We ran PBEsol on a (100)-oriented TiZrSrBaO₆ surface (space group I4̄, #82) (11.4 Å thick layer) and found that its CBM depth below vacuum is 3.2 eV. We ran LDA on a (0001)-oriented slab of magnesium titanium trioxide (MgTiO₃) (with a thickness of about 9 Å) and found that its CBM depth below vacuum is 2.7 eV. Experiment gives SnSe (orthorhombic (GeS-type, Pnma)) an electron affinity of 4.03 eV ((100) face, photoemission plus optical absorption). When a sheet of alpha-SnSe (space group Pnma) (1 layer) is calculated with rev-vdW-DF2 (remark: doubtful: the k-points may have missed a band edge, or a crossing of bands), the CBM depth below vacuum is 3.5 eV. Measurements on HfO2 (phase not stated) find an electron affinity of 2.5 eV. When a (100)-oriented anatase hafnium(IV) oxide surface (space group I4₁/amd, #141) (8.0 Å thick layer) is calculated with PBE, the CBM depth below vacuum is 2.5 eV. When an isolated sheet of SbAsP₂ (space group P1, #1) (2-layer) is calculated with PBE+D3(BJ) (remark: doubtful), the CBM depth below vacuum is 3.6 eV. We ran rSCAN on an isolated sheet of bismuth(III) bromide (BiBr₃) (space group P3̄1m, #162) (2-layer) and found that its CBM depth below vacuum is 4.3 eV. Experiment gives CuSbS2 (Pnma) an electron affinity of 3.43 eV (XPS). We ran r²SCAN on the (100) surface of chalcostibite CuSbS2 (space group Pnma) (6.0 Å film) and found that its CBM depth below vacuum is 4.8 eV. We ran PBE0@PBE on a sheet of WMoTe4 (space group Pmma) (2 layers) and found that its CBM depth below vacuum is 3.2 eV. We ran r²SCAN on a (110)-oriented vacancy-ordered double perovskite cesium chlorostannate surface (3.7 Å thick layer) and found that its CBM depth below vacuum is 3.6 eV. We ran PBE+D3(BJ) on a (100)-oriented BiSrO₂I surface (space group Cmcm, #63) (11.7 Å thick layer) and found that its CBM depth below vacuum is 4.3 eV. We ran PW91 on the (110) surface of BNbO4 (space group I41/amd) (4.4 Å film) and found that its CBM depth below vacuum is 5.4 eV. When a (010)-oriented GaInPAs surface (space group Cm, #8) (4.1 Å thick layer) is calculated with PBE, the CBM depth below vacuum is 3.6 eV. We ran LDA on an isolated sheet of CdPSe₃ (space group R3̄, #148) (2-layer) and found that its CBM depth below vacuum is 4.5 eV. When a (010)-oriented orthorhombic distrontium silicide surface (10.3 Å thick layer) is calculated with HSEsol, the CBM depth below vacuum is 2.3 eV. We ran HSEsol on a (110)-oriented zincblende copper monochloride surface (9.6 Å thick layer) (remark: doubtful: the cells may differ in a second way, such as a distortion that only some of them made, so their differences needn't come from the stated change) and found that its CBM depth below vacuum is 3.9 eV. When a (0001)-oriented phenacite-type trigermanium tetranitride surface (4.7 Å thick layer) is calculated with PBE0@PBE, the CBM depth below vacuum is 5.3 eV. When a (100)-oriented Al₂Ga₃AsSb₄ surface (space group Imm2, #44) (4.3 Å thick layer) is calculated with HSE06, the CBM depth below vacuum is 3.9 eV. When the (010) surface of Rb4PdPtC4 (space group C2/m) (10.7 Å film) is calculated with PBE, the CBM depth below vacuum is 1.4 eV. When a (010)-oriented AlGa₂AsSb₂ surface (space group Imm2, #44) (4.3 Å thick layer) is calculated with HSE06, the CBM depth below vacuum is 3.6 eV. Experimentally, LiNbO3 (R3c) has an electron affinity of 1.5 eV. When the (001) surface of LiNbO3 (space group C2/c) (14.7 Å film) is calculated with PBEsol, the CBM depth below vacuum is 3.5 eV. We ran LDA on the (001) surface of monoclinic GaAlO3 (space group C2/m) (16.5 Å film) and found that its CBM depth below vacuum is 5.5 eV. When a (0001)-oriented slab of silicon(IV) oxide (SiO₂) (~7 Å thick, outermost O replaced by Se) is calculated with PBE0@PBE, the CBM depth below vacuum is 3.3 eV. When a (010)-oriented Ga₄AsSb₃ surface (space group Cm, #8) (6.4 Å thick layer) is calculated with r²SCAN, the CBM depth below vacuum is 4.6 eV. We ran PBEsol on a (112̄0)-oriented ZnMgSe₂ surface (space group R3m, #160) (6.1 Å thick layer) and found that its CBM depth below vacuum is 3.6 eV. We ran PBE on the (11-20) surface of HgZnTe2 (space group R3m) (4.4 Å film) and found that its CBM depth below vacuum is 3.2 eV. When a sheet of Bi3Sb3SeS2Te6 is calculated with HSE06@PBE (remark: doubtful), the CBM depth below vacuum is 3.8 eV. When a (110)-oriented rocksalt rubidium hydride surface (8.4 Å thick layer) is calculated with PBEsol, the CBM depth below vacuum is 0.9 eV. Experimentally, LiI (Fm-3m) has an electron affinity of 1.4 eV. When the (001) surface plane of lithium iodide (LiI) (space group Fm3̄m, #225) (8.9 Å thick layer) is calculated with PBEsol, the CBM depth below vacuum is 1.8 eV. We ran HSE06 on a sheet of BiSb3Se2Te4 (space group Cm) (3 layers) (remark: doubtful) and found that its CBM depth below vacuum is 4.4 eV. When an isolated sheet of rhombohedral chromic chloride (2-layer) is calculated with r2SCAN+rVV10, the CBM depth below vacuum is 4.9 eV. When the (100) surface of HgMg2SeTe2 (space group Imm2) (6.7 Å film) is calculated with PBEsol+D3, the CBM depth below vacuum is 3.5 eV. We ran HSE06 on a sheet of WSSe (space group P-3m1) (1 layer) (remark: doubtful) and found that its CBM depth below vacuum is 3.1 eV.